First-principles data

At the MACE-MPA-0 (machine-learned potential) level, Sc5SeTe4 (R-3m) shows a volume per atom of 24.6 Å^3/atom.

At the DFT-r2SCAN level, MgCdHg₂Te₄ (Pmm2) shows a volume per atom of 35.0 Å^3/atom.

At the DFT-HSE06 level, In₅GaP₃Sb₃ (P3m1) (+2.4% uniaxial strain along [0001], other dimensions held) shows a calculated band gap of 0.00 eV.

According to DFT-r2SCAN, ScBi₂O₄Cl (P4/mmm) (remark: without LO-TO splitting) has a highest optical phonon frequency at Γ of 576 cm-1.

At the DFT-PBEsol level, NiCoAl₂ (P4/mmm) shows an E_form of -0.64 eV per atom.

At the DFT-r2SCAN level, SrAuZnAs₂ (I4̄m2) shows a calculated density of 7.602 g/cm^3, a mean nearest-neighbour distance of 2.772 Å, a length of lattice vector a of 4.133 Å, a cell parameter along the c axis of 12.78 Å and a ⟨dNN⟩ (Au site, 4-fold coordination) of 2.636 Å.

According to DFT-HSE06, YSc₂In₂N₅ (Imm2) has a calculated band gap of 2.31 eV.

At the MACE-MPA-0 (machine-learned potential) level, TiO2 (P63/mmc) shows a volume per atom of 24.9 Å^3/atom. When TiO2 (P42/mnm) is measured, the volume is 10.41 Å³/atom (diffraction).